Computed values

Compound & Space group & Case & Theory & Mean atomic volume [Å3/atom] & observed \\
\hline
AuInPd2 & P4/mmm & - & r2SCAN & 16.8 & - \\
Y-Ti-Al compound YTi2Al4 & I4/mmm, tetragonal & - & MACE-MPA-0 (machine-learned potential) & 18.2 & - \\
Be3Zn3TeSe5 & Cm, monoclinic & - & r²SCAN+D3(BJ)-ATM+SOC & 20.6 & - \\
MgHg6Te7 & R3m & - & r2SCAN & 35.3 & - \\
Zr-Hf-Mo compound ZrHf2Mo & P4/mmm, tetragonal & - & LDA & 19.2 & - \\
CaZn2As2 (calcium zinc arsenide) & P-3m1, trigonal & - & PBEsol & 20.4 & volume 21.03 Å³/atom (diffraction) \\
PtGaSi (platinum gallium silicide) & F-43m, cubic & - & SG4 & 16.5 & - \\
NaScBi2O6 (sodium scandium bismuth oxide) & R3, rhombohedral & ε_biax = -3% in the (0001) plane & PBEsol & 13.6 & - \\
In7N3As3Sb & Imm2 & -0.8% uniaxial strain along [001] & PET-OMAD-S (machine-learned potential) & 22.7 & - \\
Bi2SiO5 & Cmc2_1, orthorhombic & ε_biax = -1.5% in the (100) plane & r2SCAN & 13.7 & - \\
NiAuIn2 & P4/mmm & at 10 GPa & PBEsol & 16.0 & - \\
Pt4Cu & I4/mmm & - & r2SCAN & 14.6 & - \\
Ti-Cu-Al compound TiCu2Al & P2/m, monoclinic & - & EAM (force field) & 14.8 & TiCu2Al (Fm-3m): volume 13.66 Å³/atom (diffraction) \\
Ca2ScNbO6 (calcium scandium niobium oxide) & Fm-3m, cubic & - & N12 & 12.5 & - \\
KZrF5 (potassium zirconium fluoride) & Immm, orthorhombic & ε_biax = -1.5% in the (001) plane & PET-MAD-S 1.6 (machine-learned potential) & 19.5 & unstrained KZrF5 (P-1): volume 13.64 Å³/atom (293 K, diffraction) \\
fluorite-type SrCl2 & Fm-3m, cubic & - & BEEF-vdW & 29.8 & volume 28.30 Å³/atom (diffraction) \\
V2IrC (vanadium iridium carbide) & R3m, rhombohedral & - & r2SCAN & 11.4 & - \\
ZrVB4 (zirconium vanadium boride) & P6/mmm, hexagonal & - & r²SCAN+SOC & 9.0 & - \\
Sn2GeSi2 & R-3m, rhombohedral & ε_biax = +1.6% in the (0001) plane & GFN1-xTB (tight binding) & 26.7 & - \\
Ti-Mo compound Ti5Mo & Cmmm, orthorhombic & - & BEEF-vdW & 16.9 & - \\
MnCoTe (manganese cobalt telluride) & F-43m, cubic & uniaxial strain ε = -1.5% along [111] & PET-OMat-S (machine-learned potential) & 16.8 & - \\
Mo3WO12 (molybdenum tungsten oxide) & Cm, monoclinic & ε_biax = -1.2% in the (001) plane & vdW-DF & 14.8 & - \\
Sr-Pt-Ga compound SrPt3Ga2 & P6/mmm, hexagonal & - & PET-OMAD-S (machine-learned potential) & 18.0 & - \\
Ga5P2As3 & I-4m2, tetragonal & - & PBEsol+D3(BJ) & 21.4 & - \\